First-principles data

We ran GFN1-xTB (tight binding) on SnSi7C8 (space group Pm) and found that its bulk modulus B is 198 GPa. When an atomically thin sheet of HfZrSn2Se8 (uniaxially strained in-plane by +2.4%, normal to a shortest lattice vector, remaining dimensions unchanged) is calculated with GGA-PBEsol (remark: without LO-TO splitting), the highest optical phonon frequency at Γ is 230 cm-1. We ran r²SCAN on H2Mg2SiO5 (space group Imm2) (+1% biaxial strain parallel to (001)) and found that its mean atomic volume is 11.6 Å3/atom. We ran GGA-PBEsol on YScTa2O8 (space group P2) and found that its shortest center-to-vertex distance in the Ta coordination polyhedron is 1.890 angstrom and its first-shell Ta bond distance (max.) is 2.179 angstrom. When Pd2GeSi (space group P21) is calculated with GGA-PBEsol, the mean atomic volume is 14.9 Å3/atom. When chalcopyrite CuInSe2 (space group I-42d) (at 0.5 GPa) is calculated with GGA-PBE, the lowest ω_opt(Γ) (< 0 if imaginary) is 55.98 cm-1. When InAlNSb (space group P3m1) is calculated with GGA-PBE, the near-Fermi-level density of states (DOS, window half-width ≈ 0.2 eV) is 0.222 states/eV per atom. We ran LDA on GeSi2O6 (space group C2) (uniaxially strained by +3% along [100], zero transverse strain) (remark: doubtful: it includes the strain energy of another functional's geometry) and found that its strain energy is 10.03 meV atom⁻¹. When Be2ZnCd3SSe5 (space group P3m1) is calculated with PET-OMAD-S (machine-learned potential) (remark: without LO-TO splitting), the highest optical phonon frequency at Γ is 532 cm-1. We ran optB86b-vdW on In3Pb (space group Cmmm) and found that its near-Fermi-level density of states (DOS, window half-width ≈ 0.2 eV) is 0.442 states/eV per atom and its average electron speed at the Fermi level is 10.56 10⁵ m/s. We ran PET-OMat-S (machine-learned potential) on InGa3As4 (space group Amm2) and found that its E_f is -0.29 eV atom⁻¹. When Hf2SiN4 (space group I-42d) is calculated with optB86b-vdW, the electron effective mass is 0.57 m₀. We ran GGA-PBEsol on Ag2TeO3 (space group C2/m) (uniaxially strained by -3% along [100]) and found that its first-shell Ag bond distance (max.) is 2.471 angstrom and its mean lateral strain ε_lat is 1.144 %. We ran GGA-PBEsol on defect chalcopyrite CdAl2S4 (at 4 gigapascals) and found that its electron effective mass is 0.36 m₀. We ran GGA-PBE on Ga5P2As2Sb (space group R3m) and found that its mean atomic volume is 23.7 Å3/atom. When CdS (space group P-6m2) is calculated with r2SCAN+D3(BJ), the mean atomic volume is 20.5 Å3/atom. Measurements on CdS (F-43m) find a volume of 24.81 Å³/atom (diffraction). We ran GGA-PBEsol on Sn3N4 (space group P31c) and found that its calculated bandgap energy is 0.30 eV. Experimentally, Sn3N4 (γ, spinel, Fd-3m) has a band gap of 1.55 eV. When Zr3Si3N8 (space group R3) (-1.2% biaxial strain in the (0001) plane) is calculated with PET-OMat-S (machine-learned potential), the mean atomic volume is 11.8 Å3/atom. When LaBi2 (space group Cmce) is calculated with PBE+D3(BJ), the E_f is -0.76 eV atom⁻¹. When CdZn3O4 (space group Amm2) is calculated with SevenNet-l3i5 (machine-learned potential), the mean atomic volume is 14.1 Å3/atom. When PbGeSi2O8 (space group P3m1) is calculated with HSE06@PBE, the calculated bandgap energy is 3.22 eV. When 2H-CuInO2 (space group P63/mmc) (-2% biaxial strain in the (0001) plane) is calculated with HSEsol, the calculated bandgap energy is 1.71 eV. We ran LAK on Pt2GeSi (space group Pmc21) (uniaxially strained by -0.75% along [010]) and found that its near-Fermi-level density of states (DOS, window half-width ≈ 0.4 eV) is 0.221 states/eV per atom. When In2GaAlN4 (space group P3m1) (ordered, space group P3m1, 20% unlike pairs) is calculated with PBE+D3(BJ) (remark: doubtful: it includes the strain energy of another functional's geometry), the energy difference ΔE with respect to the P3m1 arrangement having 40% dissimilar-atom pairs is 4.547 meV atom⁻¹. When SnSi2 (space group C2/m) (uniaxially strained by +2% along [001], zero transverse strain) is calculated with GFN1-xTB (tight binding), the strain energy is 3.397 meV atom⁻¹ and the applied uniaxial stress (σ > 0 for tension) is 2.116 GPa. When GaAlPSb (space group R3m) (-3% biaxial strain parallel to (10-10)) is calculated with PET-OMat-S (machine-learned potential), the strain energy is 18.36 meV atom⁻¹ and the average in-plane stress (tensile positive) is -3.965 GPa. When a sheet of BiSbTe3 (+4.5% biaxial strain in its plane) is calculated with GGA-PBEsol, the valence band maximum below the vacuum level is 5.42 eV. We ran LDA on 1T-TaSe2 (-3% biaxial strain parallel to (0001)) (remark: without LO-TO splitting) and found that its highest optical phonon frequency at Γ is 280 cm-1. When an atomically thin sheet of VCl3 is calculated with GGA-PBE (remark: not the ground state), the workfunction is 6.03 eV. When InGaO3 (space group R3c) (uniaxially strained by +0.8% along [11-20]) is calculated with vdW-DF-cx, the calculated minimum direct energy gap is 1.727 eV. Experimentally, unstrained InGaO3 (β-Ga2O3 type, C2/m) has a band gap of 3.3 eV (approximate). When HfO2 (space group P42/nmc) is calculated with GGA-PBEsol, the arithmetic mean of the Voigt and Reuss shear moduli is 77.97 GPa, the Hill-averaged Young's modulus is 207.8 GPa, the C11 is 402.4 GPa, the C12 is 245.0 GPa and the C13 is 70.81 GPa. In the lab, HfO2 (P21/c) shows a shear modulus of 109.2 GPa (powder, sonic resonance at room temperature). In the lab, HfO2 (monoclinic, P21/c) shows a Young's modulus of 240 GPa (298 K). When Ba2SbI (space group P4/mmm) (+2.4% biaxial strain parallel to (001), zero out-of-plane strain) is calculated with GGA-PBE, the lowest ω_opt(Γ) (< 0 if imaginary) is 34.61 cm-1.